## Fe2RuZn3 [P4/mmm]
PBEsol results
DOS within ~0.2 eV of EF: 0.715 states/eV per atom
DOS spin polarization near EF: -48.90 %
c11: 156.0 GPa
c12: 175.8 GPa
c13: 142.2 GPa
c33: 257.2 GPa

## ZrTiTe4Br4 [C2]
HSE06+D3(BJ) results
theoretical min. direct gap: 0.536 eV
hole eff. mass (directional harmonic avg.): 0.741 m_e

## Zn5S2SeTe2 [Cm]
PBEsol results
remark: without LO-TO splitting
highest optical phonon frequency at Γ: 308 1/cm

## LiCuGa2Se2S2 [C2], (010) in-plane biaxial strain of +2.4%, no out-of-plane cell relaxation
DD-RSH-CAM results
theoretical band gap Eg: 2.96 eV

## Nb3Ni2 [I4/mmm]
r2SCAN results
DOS within ~0.2 eV of EF: 0.874 states/eV per atom
direction-averaged ωp: 4.902 eV
intraband plasma frequency ωp (E ∥ ab): 5.432 eV
Drude ħω_p (c-axis component): 3.615 eV
ρ0λ averaged over transport directions: 9.197 10⁻¹⁶ Ω m²
basal-plane ρλ: 7.460 10⁻¹⁶ Ω m²

## BeO (beryllium monoxide) [P6_3/m], 6 GPa
DD-r²SCANH results
theoretical band gap Eg: 10.44 eV
expt.: BeO (wurtzite, P63mc) at ambient pressure: band gap 10.6 eV

## Hg2ZnSeTe2 [Imm2], 3 GPa
r2SCAN results
mean atomic volume: 29.3 A^3/atom

## RuCu [P4/nmm]
optB86b-vdW results
mean atomic volume: 12.8 A^3/atom

## Cd3HgS2Te2 [P3m1], under uniaxial strain of -1% in the [0001] direction
Stillinger-Weber (force field) results
mean atomic volume: 28.9 A^3/atom

## ZrMo2O8 (zirconium(IV) molybdate) [C2/m]
rVV10 results
remark: without LO-TO splitting
highest optical phonon frequency at Γ: 955 1/cm

## TiNbV4 [F-43m]
HSE12s results
DOS within ~0.2 eV of EF: 1.645 states/eV per atom

## CuInSe2 (copper indium selenide) [R3m]
PBEsol results
c33: 102.3 GPa
c44: 14.59 GPa
Poisson's ratio (Voigt–Reuss–Hill average): 0.354
longitudinal wave speed cL in a polycrystal: 3.828 km/s
isotropic aggregate VS: 1.818 km/s
elastic-constant Debye temperature TD: 211.0 K
expt.: CuInSe2 (I-42d): Poisson's ratio 0.35 (polycrystal, 295 K, from pulse-echo speeds of sound), longitudinal speed of sound 4.143 km/s (polycrystal, 295 K, ultrasonic pulse-echo), Debye temperature 243.7 K (polycrystal, from elastic constants, pulse-echo overlap sound velocities); CuInSe2 (diamond-like, I-42d): transverse speed of sound 2.1 km/s (literature experiment)

## YPt2Ag [I4/mmm]
M06-SX results
DOS within ~0.2 eV of EF: 0.207 states/eV per atom
⟨vF⟩: 9.735 10⁵ m/s

## KBC [P6_3/mmc]
HSE06 results
electron effective mass: 0.30 m_e

## MgV2Te4 [C2/m]
SOGGA results
total magnetic moment per atom: 0.57 μ_B/atom

## In2PAs [I-42d]
rSCAN results
hole eff. mass (directional harmonic avg.): 0.095 m_e

## CaAgCdSi2 [I-4m2]
MACE-MPA-0 (machine-learned potential) results
mean atomic volume: 20.5 A^3/atom

## ZnCd2S2Se [P1]
HLE16 results
theoretical min. direct gap: 1.534 eV

## Ta2CrMn [P4/mmm]
r2SCAN results
calculated density: 13.54 g/cm³
mean NN distance: 2.650 angstrom
a-axis length: 3.059 angstrom
c: 6.145 angstrom
mean Mn-site bond distance (CN = 8): 2.647 angstrom

## TiPtSi [F-43m], biaxial ε∥ = +1%, (110) plane
r2SCAN results
energy difference ΔE with respect to the unstrained lattice: 3.122 meV per atom
average in-plane normal stress (+ tensile, − compressive): 3.079 GPa

## AlSeH [P1]
HSE06+D3(BJ) results
lowest zone-center optical phonon frequency (negative if imaginary): 62.62 1/cm

## TiRh2Al [I4/mmm]
PBEsol results
remark: doubtful
intraband plasma frequency ωp (E ∥ ab): 1.589 eV

## Nb11Os [Immm]
WC results
DOS within ~0.4 eV of EF: 1.122 states/eV per atom

## BeHg3S4 [I-42m]
r²SCAN+D3(BJ)-ATM results
remark: doubtful
mean clamped-ion dielectric constant: 7.890
static refractive index n(0) averaged over directions: 2.809

## Ag2B2SeTe3 [C2], biaxial ε∥ = +1.5%, (001) plane
r2SCAN results
static dielectric constant κ: 11.5

## InGaTe2 [P4/mmm]
PBEsol results
DOS within ~0.2 eV of EF: 0.452 states/eV per atom
⟨vF⟩: 7.882 10⁵ m/s
direction-averaged ωp: 6.105 eV
intraband plasma frequency ωp (E ∥ ab): 6.066 eV
Drude ħω_p (c-axis component): 6.183 eV
ρ0λ averaged over transport directions: 12.97 10⁻¹⁶ Ω m²

## Ta2NbSnS8 [Pmm2]
HSE06+D3(BJ) results
theoretical band gap Eg: 0.00 eV

## Sr2AuSb [P4/mmm]
MN12-SX results
theoretical band gap Eg: 0.00 eV

## MgLaNO [Pmc2_1]
PBEsol results
elastic-constant Debye temperature TD: 308.3 K

## Hg5Se4Te [R3m], under uniaxial strain of -1.2% in the [0001] direction
PBEsol results
lowest zone-center optical phonon frequency (negative if imaginary): 15.32 1/cm

## KLa2NbO6 [C2/m]
MGGAC results
theoretical band gap Eg: 4.39 eV

## Ga5As2Sb3 [R3m]
HSE06 results
theoretical band gap Eg: 0.00 eV